DFT results

TlVF6 (thallium vanadium fluoride) (R-3m) (cell parameters taken from TlTaF6) was studied in DD-RSH-CAM, where its calculated lowest direct band-gap energy E_dir equals 6.233 eV.

Within LDA+U, BaTiP2O8 (P-3m1) is found to have a calculated lowest direct band-gap energy E_dir of 2.839 eV.

ordered BeZnTe0.5S1.5 (Cm) was studied in optPBE-vdW, where its calculated lowest direct band-gap energy E_dir equals 1.926 eV.

ordered In0.25Al0.75P0.5As0.5 (P-4m2) was studied in HSE, where its calculated lowest direct band-gap energy E_dir equals 2.043 eV.

WO3 (tungsten oxide) (Pbcn) ([100] axis strained uniaxially by -0.5%) was studied in DSH, where its calculated lowest direct band-gap energy E_dir equals 3.492 eV. When unstrained WO3 (P21/c) is measured, the smallest direct gap is 3.5 eV (direct optical gap, photoelectrochemical).

SiO2 (P21) was studied in HSE, where its calculated lowest direct band-gap energy E_dir equals 7.428 eV. Experiment gives SiO2 (P42/mnm) an optical gap of 8.75 eV (single crystal, 290 K, optical absorption threshold).

Within SCAN, TlRbHgTe (thallium rubidium mercury telluride) (F-43m) is found to have a calculated lowest direct band-gap energy E_dir of 1.473 eV.

Ga2SeTe2 (Cc) ((010) in-plane biaxial strain of -0.5%) was studied in HSE, where its calculated lowest direct band-gap energy E_dir equals 1.991 eV. When unstrained Ga2SeTe2 (defect zincblende with ordered vacancy planes, F-43m) is measured, the band gap is 1.22 eV (optical transmission and reflectance).

ordered PbCdSe1.5Te0.5 (Pm) was studied in GW (G0W0 from r²SCAN), where its calculated lowest direct band-gap energy E_dir equals 1.886 eV.

KGeO6I (P312) was studied in PBE0, where its calculated lowest direct band-gap energy E_dir equals 5.664 eV.

ordered RbTa0.5Nb0.5O3 (Imm2) was studied in HSE, where its calculated lowest direct band-gap energy E_dir equals 3.701 eV.

Within PBEsol0, InAl2As2Sb (P3m1) is found to have a calculated lowest direct band-gap energy E_dir of 1.576 eV.